At the r2SCAN+U level, Fe2VO5 in Cmc21, no. 36 shows a formation energy per atom of -1.94 eV/atom.

At the DFT-HSE06 level, ordered InAs0.75P0.25 in P-43m, no. 215 shows a calculated smallest direct band-gap energy Eg,dir of 0.66 eV.

At the DFT-PBEsol level, a (11-22)-oriented Zr3O surface in P6222, no. 180 shows a γ_surf of 1.97 J m-2.

At the HSE06+D3 level, As2O3 in P-421c shows a calculated band-gap energy of 4.48 eV. Measurements on As2O3 (phase not stated) find a band gap of 4.0 eV.

At the DFT-r2SCAN level, Cu3In in Pm-3m shows a ρ_calc of 9.18 g/cc, an E_coh per atom of 3.50 eV/atom and an electronic density of states at the Fermi level N(EF) of 0.276 per eV per atom.

At the DFT-r2SCAN level, Fe7Al8 in C2221, no. 20 shows a V/N of 13.3 Å³/atom.

At the r2SCAN+rVV10 level, BeSi2Sb2 in C2/c, no. 15 shows a net magnetization of 0.00 μB/atom.

At the DFT-r2SCAN level, ZrGaSi in Cmcm, no. 63 shows a V/N of 17.4 Å³/atom.

At the r2SCAN+rVV10 level, a (0 0 1)-oriented AlPS4 surface in P-42c, no. 112 shows a γ_surf of 0.14 J m-2.

At the r2SCAN+U level, rh-In2O3 shows a net magnetization of 0.00 μB/atom.

According to r2SCAN+DMFT at 600 K with a fixed double counting, ScZrTiFe6 in I-4m2, no. 119 (double counting: fixed, bands: r2scan, kelvin: 600) has a relative DMFT spectral weight of the magnetic ions at the poorer gap edge (taken as 0 for no gap or a gap set by a wide band) of 0.00 %.

At the r2SCAN+rVV10 level, SrCdSn in P63mc shows a net magnetization of 0.00 μB/atom.

At the DFT-HSE06 level, RbBe2(BO3)F2 in R32, no. 155 shows a calculated band-gap energy of 7.94 eV. In experiments on it, the optical gap is 8.18 eV (UV absorption edge).

At the DFT-r2SCAN level, Bi2MnO6 in P312, no. 149 shows a highest magnetic moment on any atom of 2.48 μ_B, a saturation magnetization of 0.00 T and a magnetic energy difference ΔE = E_other − EFM (lowest-energy other order) of -16 meV per magnetic atom.

According to DFT-r2SCAN, Ca4NiIr3O14 in R-3m has a net magnetization of 0.22 μB/atom.

According to DFT-r2SCAN, AgTaS3 in Cmcm, no. 63 has a calculated band-gap energy of 0.00 eV.

At the DFT-r2SCAN level, Pd2O(SO4) in I41/a, no. 88 shows a ρ_calc of 5.61 g/cc, a formation energy with respect to competing phases of 36 meV atom⁻¹ and an E_coh per atom of 4.08 eV/atom.

According to the RPA on formation and cohesion (on r2SCAN's orbitals), LaPtC2 in Amm2, no. 38 has a RPA formation energy of -0.28 eV/atom.

According to DFT-r2SCAN, Fe32AsS31 in P4mm, no. 99 has a V/N of 19.6 Å³/atom.

At the DFT-r2SCAN level, a (1 1 -1)-oriented V2O5 surface in Cc, no. 9 (remark: may be polar) shows a γ_surf of 0.53 J m-2.

At the DD-r2SCANH with spin-orbit coupling level, Cs8AuIn8Ga3 in R-3c shows a DD-r²SCANH Eg(min. direct) − Eg(fundamental) of 0.06 eV.

At the DFT-r2SCAN level, Nb6Mn6ZnGaSi4 in Pmm2, no. 25 shows a formation energy per atom of -0.45 eV/atom.

At the r2SCAN+U level, GaTi3O6 in P-1, no. 2 shows a V/N of 12.0 Å³/atom.

According to DFT-r2SCAN, Co6Ir2B in P42/m, no. 84 has a bulk modulus K of 211 GPa.

At the DFT-r2SCAN level, Sc2BiTe in P63/mmc, no. 194 shows a shear modulus G of 38 GPa and a Young's modulus of 95 GPa.

According to DFT-r2SCAN, Mg3Ta2N4 in Pmn21, no. 31 has a V/N of 11.5 Å³/atom.

At the DFT-HSE06 level, La2AgO4 in I4/mmm, no. 139 shows a calculated band-gap energy of 0.00 eV.

At the DFT-r2SCAN level, Hf2Co3As in P63/mmc, no. 194 shows a bulk modulus K of 205 GPa.

According to r2SCAN+rVV10, MgZnBeS3 in Pmn21, no. 31 has a ρ_calc of 3.15 g/cc, a formation energy with respect to competing phases of 54 meV atom⁻¹ and an E_coh per atom of 4.02 eV/atom.

At the r2SCAN+rVV10 level, FeInIrS5 in C2/m, no. 12 shows a formation energy per atom of -0.52 eV/atom.

At the DFT-r2SCAN level, V6Fe12Ga5Ge in Cmmm, no. 65 shows a net magnetization of 0.00 μB/atom.

At the DFT-r2SCAN level, CaFeSi in P-6m2 shows a highest magnetic moment on any atom of 2.71 μ_B, a saturation magnetization of 0.00 T and a magnetic energy difference ΔE = E_other − EFM (lowest-energy other order) of -104 meV per magnetic atom.